PET-OMAD-S (machine-learned potential) run on Re5As4 (space group I4/m) (remark: without LO-TO splitting) finished: highest zone-center phonon frequency = 283 cm⁻¹
GLLB-SC run on InAlN₂ (space group Cm, No. 8), under uniaxial strain of -1.5% in the [010] direction finished: theoretical band gap = 2.41 eV [experiment: Al0.5In0.5N (alloy, wurtzite, P63mc): optical gap 2.56 eV (film, sputtered on sapphire, degenerate n-type 10^20-10^21 cm-3, Burstein-Moss shifted)]
PBE+D3(BJ) run on Li₂Ga₂SSe₃ (space group P3m1, No. 156) finished: formation energy = -0.61 eV per atom
DFT-PBEsol run on CrC (space group I4/mmm), on the lattice of CrN finished: net magnetic moment = 0.00 μB per atom
GFN1-xTB (tight binding) run on fluorite-type CoSi₂ finished: bulk modulus = 173 GPa [experiment: CoSi2 (Fm-3m): bulk modulus 158 GPa (298 K, 660 Å film on Si(100), from fitted C11 and C12, Brillouin scattering)]
MACE-MPA-0 (machine-learned potential) run on stishovite (SiO₂) (space group P4₂/mnm, No. 136) finished: elastic constant C44 = 226.6 GPa, Poisson's ratio (Hill average) = 0.210, longitudinal speed of sound in a polycrystal = 11.60 km/s, transverse speed of sound in a polycrystal = 7.029 km/s, elastic Debye temperature = 1150 K [experiment: C44 252 GPa (stishovite (rutile structure), 298 K), Poisson's ratio 0.217 (stishovite, 298 K, isotropic aggregate average from single-crystal elastic constants), longitudinal speed of sound 11.78 km/s (polycrystal, ultrasonic), transverse speed of sound 6.898 km/s (stishovite, 298 K, ultrasonic pulse), Debye temperature 1183 K (single crystal, from elastic constants, mean sound speed from measured single-crystal elastic constants)]
DFT (LDA) run on Na2Bi2Se3S (space group Imm2) finished: formation energy = -0.72 eV per atom
revPBE run on Mn₃Pd (space group P-6m2, No. 187) (remark: doubtful: it includes the strain energy of another functional's geometry) finished: formation energy = 0.18 eV per atom